Computed values

ZrTiSi2 (space group Pmmn) by PBEsol -> E_form -0.64 eV per atom
MoS4W (space group P-3m1, No. 164), +1% biaxial strain in the (0001) plane, other dimensions held by HSE06@PBE -> calculated band gap 1.28 eV [measured: unstrained MoS4W (alloy, P63/mmc): band gap = 1.4 eV (photoluminescence at ambient conditions)]
silicon dioxide (SiO2) (space group R32, No. 155) by PBE -> bulk elastic modulus 65 GPa [measured: SiO2 (rutile type, P42/mnm): bulk modulus = 306 GPa (single crystal, Brillouin scattering)]
L12 AuPd3 (space group Pm-3m, No. 221), -1% biaxial strain in the (110) plane by PET-OMAD-S (machine-learned potential) -> frequency of the lowest Γ-point optical mode (negative values denote imaginary frequencies) 128.2 cm⁻¹
BaNbO6SrZr (space group Pmmm, No. 47) by r2SCAN -> ρ_calc 5.980 g/cc, average distance from each atom to its closest neighbor 2.210 Å, lattice parameter along the a axis 4.123 Å, unit cell dimension b 5.830 Å, unit-cell edge length c 5.835 Å, mean Zr-site bond distance (CN = 6) 2.089 Å
RhAl (space group Pm-3m), on the lattice of NiAl by WC -> near-Fermi-level density of states (DOS, window half-width ≈ 0.2 eV) 0.219 states/eV per atom, mean Fermi speed 6.454 10⁵ m/s
AlIn5Li6 (space group P3m1, No. 156), at 5 GPa by LDA -> atomic volume 16.5 Å³/atom
CrMnP2S6 (space group C2, No. 5), +1.5% biaxial strain in the (001) plane, other dimensions held by vdW-DF -> magnetic moment per atom 0.82 μB per atom
HfO4Sn (space group P2/c, No. 13), -3.6% biaxial strain in the (010) plane by PBE -> calculated smallest direct gap 3.355 eV
In2CS (space group R3m), -1% biaxial strain in the (0001) plane by LDA -> calculated band gap 0.00 eV
WSeTe, sheet, +2.4% biaxial strain in its plane by PBEsol -> frequency of the lowest Γ-point optical mode (negative values denote imaginary frequencies) 139.0 cm⁻¹
Bi2PbSe4, two-dimensional (2D) nanosheet, +3% uniaxial strain in its plane, at right angles to a shortest lattice vector, other dimensions held by PW91 -> calculated band gap 0.73 eV